Q: What does GGA-PBE give for trigonal ZnAl2SnO6 (P-3m1) (+2% biaxial strain in the (0001) plane)?
A: The calculated band gap is 0.00 eV.

Q: What does PW91 give for CdZnSeTe (P3m1)?
A: The calculated band gap is 0.73 eV.

Task: estimate the GGA-PBEsol result for HgCd7S6Te2 (P3m1) (-1% biaxial strain in the (0001) plane).
Answer: calculated band gap 0.00 eV

Task: estimate the GGA-PBE result for monoclinic yttrium orthoaluminate (Cc).
Answer: calculated band gap 3.78 eV

Q: What does HSE give for HfNiGe (F-43m) (-1% biaxial strain in the (001) plane)?
A: The calculated band gap is 0.71 eV.

Task: estimate the GW (G0W0@PBE) result for w-aluminum nitride (-1.5% biaxial strain in the (11-20) plane).
Answer: calculated band gap 5.77 eV
In the lab, unstrained AlN (2H, P63mc) shows a band gap of 6.2 eV (300 K).

Task: estimate the HSE result for orthorhombic Mo2S3Se (Pmn2_1).
Answer: calculated band gap 1.26 eV
When Mo2S3Se (alloy, P63/mmc) is measured, the optical gap is 1.79 eV (1 layer, photoluminescence).

Task: estimate the PBE+D3(BJ) result for a two-dimensional structure of In2GaSe4 (+1.5% biaxial strain in its plane).
Answer: calculated band gap 0.00 eV

Task: estimate the HSE06@PBE result for tetragonal HZO (P-4m2) (at 3 GPa).
Answer: calculated band gap 6.32 eV

Task: estimate the LDA result for orthorhombic Sn4SiGe5 (Imm2) (+3% biaxial strain in the (001) plane).
Answer: calculated band gap 0.00 eV

Task: estimate the PBEsol+U result for tetragonal Pb2SnTiO6 (P4mm).
Answer: calculated band gap 1.96 eV

Task: estimate the GW (G0W0@PBE) result for trigonal ScInAl2N4 (P3m1) (-3% biaxial strain in the (10-10) plane, other dimensions held).
Answer: calculated band gap 2.73 eV

Q: What does HSE06@PBE give for tetragonal LiLaMo2O8 (I-4) (at 2 GPa)?
A: The calculated band gap is 5.28 eV.

Q: What does r2SCAN+rVV10 give for monoclinic Cu2BiSbS4 (P2_1/m)?
A: The calculated band gap is 0.68 eV.

Q: What does GGA-PBE give for monoclinic ScVAlAs (Pm) (+1.12% shear strain between [100] and [010])?
A: The calculated band gap is 0.00 eV.

Q: What does RPBE give for trigonal Pb2SbBr (P3m1)?
A: The calculated band gap is 0.54 eV.